Calculated properties

At the PBEsol, harmonic level, pyrochlore iridate Nd2Ir2O7 shows a lowest Γ-point optical phonon frequency (PBEsol, negative if imaginary) of 48 cm⁻¹, a GGA-PBEsol frequency of the top Gamma-point phonon excluding the LO shift of 645 cm⁻¹, a min ωph(q) over cell-doubling q (PBEsol, < 0 if imaginary) of 46 cm⁻¹, a PBEsol minimum phonon frequency ω_min (negative if imaginary, otherwise set to 0) of 0 cm⁻¹, an upper edge of the PBEsol phonon spectrum of 645 cm⁻¹ and a mean vibrational frequency calculated with the PBEsol functional of 343 cm⁻¹. In experiments on it, the highest zone-centre phonon is 619.4 cm⁻¹ (cubic pyrochlore, single crystal, Raman scattering).

According to PBEsol, harmonic, K2Ca7 (space group P-3m1) has a lowest Γ-point optical phonon frequency (PBEsol, negative if imaginary) of 16 cm⁻¹, a GGA-PBEsol frequency of the top Gamma-point phonon excluding the LO shift of 155 cm⁻¹, a min ωph(q) over cell-doubling q (PBEsol, < 0 if imaginary) of 6 cm⁻¹, a PBEsol minimum phonon frequency ω_min (negative if imaginary, otherwise set to 0) of 0 cm⁻¹, an upper edge of the PBEsol phonon spectrum of 159 cm⁻¹ and a mean vibrational frequency calculated with the PBEsol functional of 99 cm⁻¹.

At the PBEsol, harmonic level, ScInSe2 (space group #194) shows a lowest Γ-point optical phonon frequency (PBEsol, negative if imaginary) of 42 cm⁻¹, a GGA-PBEsol frequency of the top Gamma-point phonon excluding the LO shift of 291 cm⁻¹, a min ωph(q) over cell-doubling q (PBEsol, < 0 if imaginary) of 24 cm⁻¹, a PBEsol minimum phonon frequency ω_min (negative if imaginary, otherwise set to 0) of 0 cm⁻¹, an upper edge of the PBEsol phonon spectrum of 291 cm⁻¹ and a mean vibrational frequency calculated with the PBEsol functional of 124 cm⁻¹.